Computed values

Task: estimate the HSE06+D3 result for Ge2 In1 Se1 (space group P-3m1, No. 164).
Answer: energy of formation -0.29 eV/atom

Q: What does r2SCAN give for S3 Sn1 Ta1 (space group Pnma, No. 62)?
A: The energy of formation is -0.86 eV/atom.

Q: What does HSE06 give for Ge1 Hf3 O16 Zr4 (space group P-42m, No. 111)?
A: The energy of formation is -3.35 eV/atom.

As measured, RuTe2 (Pa-3) has a formation enthalpy of -121.1 kJ/mol (powder, 298.15 K, Knudsen effusion mass spectrometry at 860-1030 K).
Q: What does r2SCAN+rVV10 give for marcasite-type RuTe2 (space group Pnnm)?
A: The energy of formation is -0.41 eV/atom.

Q: What does r2SCAN+rVV10 give for B2 F7 N1 O2 (space group C2/c, No. 15)?
A: The energy of formation is -2.25 eV/atom.

Task: estimate the r2SCAN result for Sc3GeS2 (space group Immm).
Answer: energy of formation -1.76 eV/atom

Task: estimate the r2SCAN+U result for Cr1 O8 Ta2 Zn2 (space group P-1, No. 2).
Answer: energy of formation -2.54 eV/atom

Task: estimate the r2SCAN result for Mg31 O32 Zn1 (space group P4/mmm, No. 123).
Answer: energy of formation -2.93 eV/atom